Compound, Space group, System, experiment, Method, Remark, Result
In4NAs2Sb, Cm, -, -, r2SCAN meta-GGA, -, average DOS within approximately ±0.4 eV of the Fermi level 0.118 states/eV per atom
Y2Pd4ZnSi3, #115, "point defect Ag(Zn), 1 of 4 replaced", -, PET-OMAD-S (machine-learned potential), -, ΔE_sub 0.94 eV
WSSe, Pmma, "sheet, 1 layer", "WSSe (P3m1): optical gap = 1.84 eV (film, 1 layer, photoluminescence band centre)", rVV10, -, calculated energy gap 1.58 eV
Sc5Co4Pd, P4/mmm, "(101) surface, 9.1 Å film", -, PET-OMat-S (machine-learned potential), -, surface energy σ 1.81 J/m2
YScRhPt(110) surface, #99, film thickness 11.7 Å, -, WC, doubtful: it includes the strain energy of another functional's geometry, surface energy σ 1.32 J/m2
La3Cu4AlIn3, R3m, -, -, DFT (PBEsol), -, volume 21.8 Å³/atom
In2AlAs3(10-10) surface, #164, film thickness 10.2 Å, -, r2SCAN meta-GGA, doubtful: it includes the strain energy of another functional's geometry, surface energy σ 0.58 J/m2
VTaO4, P21/c, "(010) surface, 7.0 Å film", -, HSE06 hybrid DFT, -, net magnetization 0.33 Bohr magnetons per atom
WTi2O6, #162, -, -, PET-OMat-S (machine-learned potential), -, bulk modulus B 214 GPa
YS2(010) surface, #12, film thickness 8.5 Å, -, MS0, -, E_vac − E_CBM 2.74 eV
Cs2MnBr6, -, "(111)-cut slab, about 12 Å thick, orientation given in the ordered crystal's axes, with thallium in place of the outermost cesium", -, N12-SX, -, E_vac − E_CBM 5.24 eV
HfZr2S3Se3, #8, -, -, vdW-DF2, doubtful: it includes the strain energy of another functional's geometry, ΔHf -1.60 eV atom⁻¹
delafossite LaCuO2, #166, "point defect W(Cu), 1 of 8 replaced", -, r2SCAN+rVV10, "doubtful: differences from other cells or methods may come from unequal k-meshes, smearings or other settings", largest local magnetic moment (spin contribution) 0.456 Bohr magnetons
Mn4GeS8(001) surface, #216, film thickness 9.3 Å, -, DFT (PBEsol), -, average DOS within approximately ±0.2 eV of the Fermi level 0.509 states/eV per atom; spin polarisation near the Fermi level 50.95 %; largest local magnetic moment (spin contribution) 1.381 Bohr magnetons
Pd8Au, #139, "neutral point defect Au(Pd) (next to 2 Au and 10 Pd), supercell of 27 atoms", -, r2SCAN meta-GGA, -, average DOS within approximately ±0.4 eV of the Fermi level 1.548 states/eV per atom
In7As3Sb4, #160, -, -, DFT (PBEsol), -, ΔHf -0.10 eV atom⁻¹
SnGe4C, #8, -, -, r2SCAN meta-GGA, -, ΔHf 0.39 eV atom⁻¹
Ca2MnSnSe4, #10, "neutral point defect O(i), supercell of 32 atoms", -, DFT-LDA, -, net spin magnetic moment per cell 20 Bohr magnetons; largest local magnetic moment (spin contribution) 4.710 Bohr magnetons
MnRu2Sn, #225, -, -, r2SCAN+rVV10, not the ground state, net magnetization 0.80 Bohr magnetons per atom
GaAlN2(010) surface, #8, film thickness 6.3 Å, -, HSE06@PBE, -, calculated energy gap 3.57 eV
GeBiTe3, P-1, "neutral F interstitial, 30-atom cell, from the pure elements", -, DFT-LDA, doubtful: it includes the strain energy of another functional's geometry, ΔEf -3.04 eV
Au12Ag3Al, P4/mmm, -, -, r2SCAN meta-GGA, -, lattice parameter a 4.136 Å; c-axis length 16.15 Å
PtSiS(100) surface, #29, film thickness 8.6 Å, -, PET-OMAD-S (machine-learned potential), -, surface energy σ 1.32 J/m2
ScHOSe, #11, -, -, DFT (PBEsol), -, volume 14.0 Å³/atom
Hf3ZrPd2, #99, -, -, DFT-LDA, -, average DOS within approximately ±0.4 eV of the Fermi level 0.690 states/eV per atom
FeSeS(001) surface, #198, film thickness 13.8 Å, -, HSE06 hybrid DFT, -, calculated energy gap 2.40 eV
Zr3Au2Zn4, C2/m, "(001) surface, 7.0 Å film", -, r2SCAN meta-GGA, -, calculated energy gap 0.00 eV
CaCuP2(001) surface, #63, film thickness 12.8 Å, -, TM, doubtful: it includes the strain energy of another functional's geometry, surface energy σ 0.57 J/m2
VRh2Ga(100) surface, #139, film thickness 5.9 Å, -, PBEsol+DMFT, -, calculated energy gap 0.00 eV
In5P3As2, C2, "(100) surface, 4.7 Å film", -, optB88-vdW, doubtful, electron work function 4.37 eV
InB3N4(11-20) surface, #156, film thickness 6.9 Å, -, r2SCAN+SOC, -, E_vac − E_VBM 5.02 eV
In4GaPAs4(010) surface, #8, film thickness 6.3 Å, -, HSE06 hybrid DFT, -, calculated smallest valence-to-conduction band gap at the same k-point 1.387 eV